DFT results

| Crystal | Symmetry | System | Theory | Remark | Result | measured |
|---|---|---|---|---|---|---|
| V2Rh3 | Immm | (110) slab, 6.5 Å thick layer | HSE | - | mean density of states in a window of roughly ±0.2 eV centred on EF 0.571 states/eV per atom | - |
| Co2PtNi8 | C2/m | (100) surface, 6.1 Å film | r²SCAN | - | calculated bandgap 0.00 eV | - |
| orthorhombic Mo2C | - | substitutional Cl on the C site, 1-in-8 replacement | AM05 | - | mean density of states in a window of roughly ±0.4 eV centred on EF 0.608 states/eV per atom | - |
| PdNiGe | P4/nmm | substitutional Mo on the Pd site, 12.5% Mo substitution | r2SCAN+rVV10 | - | mean density of states in a window of roughly ±0.4 eV centred on EF 0.373 states/eV per atom | - |
| ordered YTe0.5Se0.5 | P63/mmc | - | DFT-LDA | - | mean density of states in a window of roughly ±0.2 eV centred on EF 0.318 states/eV per atom | - |
| HfFe4Ge6 | I-42m | (001) slab, 13.0 Å thick layer | GGA-PBEsol | - | surface energy γ 2.14 J/m^2 | - |
| Ba8Bi5Se | I-4 | neutral Bi vacancy (site 2 of 2), 28-atom cell, from the pure elements | N12 | doubtful: it includes the strain energy of another functional's geometry | formation enthalpy 1.30 eV | - |
| Ti2Ta3Ge3 | P63/mcm | neutral antisite Ti on the Ta sublattice, 32-atom cell, chemical potentials of the pure elements | GGA-PBEsol | doubtful: the cells may differ in a second way, such as a distortion that only some of them made, so their differences needn't come from the stated change | formation enthalpy -0.82 eV | - |
| ordered In2.5Ga0.5S4 | I-4 | neutral S vacancy (next to 4 In), 28 atoms/cell | rev-vdW-DF2 | - | mean density of states in a window of roughly ±0.4 eV centred on EF 0.188 states/eV per atom | - |
| La2CuIn7 | P4mm | neutral In vacancy (site 2 of 5), 30-atom cell, chemical potentials of the pure elements | HSE | doubtful: it includes the strain energy of another functional's geometry | formation enthalpy -0.40 eV | - |
| MoSi2-type Au2Al | I4/mmm | - | HSE | - | mean density of states in a window of roughly ±0.2 eV centred on EF 0.207 states/eV per atom; average Fermi velocity 13.24 10⁵ m/s | - |
| AgAuHg2S2 | P-1 | - | GGA-PBEsol | - | Voigt–Reuss–Hill shear modulus 6.09 GPa; Young's modulus (Voigt–Reuss–Hill average) 17.17 GPa; Poisson's ratio (Hill) 0.410; speed of sound (longitudinal, polycrystalline) 2.074 km s⁻¹; vt (polycrystal) 0.808 km s⁻¹; Debye temperature from elastic constants 96.11 K | - |
| fergusonite YNbO4 | - | substitutional Te on the Nb site, 1-in-8 replacement | HSE | - | substitutional energy 7.83 eV | - |
| Sr2NiAuN | P4/mmm | - | r2SCAN+SOC | - | mean density of states in a window of roughly ±0.4 eV centred on EF 0.498 states/eV per atom | - |
| anatase TiO2 | - | (110) slab, 5.3 Å thick layer | HSE | - | calculated bandgap 4.42 eV | bulk TiO2 (anatase, I41/amd): band gap 3.2 eV |
| Sc2RuNi | P4/mmm | - | PET-OMat-S (machine-learned potential) | without LO-TO splitting | ω_max(Γ) 300 cm-1 | - |
| InGeTe3 | R-3 | nanosheet, 2L | HSE06+D3 | - | ionization energy 5.68 eV | - |
| MgBeSi2P4 | I-4 | - | HSE | - | calculated widest band gap in the vicinity of the Fermi level 2.007 eV; calculated gap between the highest occupied and lowest unoccupied levels 2.007 eV | - |
| Ti3PtSi4 | Pm | neutral antisite Ti on the Pt sublattice, 32 atoms/cell | r²SCAN | - | mean density of states in a window of roughly ±0.4 eV centred on EF 0.532 states/eV per atom | - |
| Mn2B | Fddd | (010) slab, 3.5 Å thick layer | PBEsol+DMFT | - | largest long-lived d-shell local moment in the paramagnetic state 3.288 μ_B; instantaneous d-shell moment (maximum over sites) 3.508 μ_B | - |
| Zr2N2O | C2/m | (110) surface, 11.7 Å film | HSE | - | calculated bandgap 2.74 eV | - |
| AuCu6Sn5 | P-6m2 | neutral Sn vacancy (site 3 of 3), 36-atom cell, chemical potentials of the pure elements | PET-OMat-S (machine-learned potential) | - | formation enthalpy 1.47 eV | - |
| Ti3Se2 | I4/mmm | - | r²SCAN | - | mean density of states in a window of roughly ±0.4 eV centred on EF 0.552 states/eV per atom | - |
| Ti2CrCN2 | I4mm | substitutional vanadium on the Cr site, 20% V substitution | DFT-LDA | not the ground state | mean density of states in a window of roughly ±0.4 eV centred on EF 0.684 states/eV per atom; total spin moment per cell 0.000 μ_B; maximum atom-resolved spin moment 0.000 μ_B | - |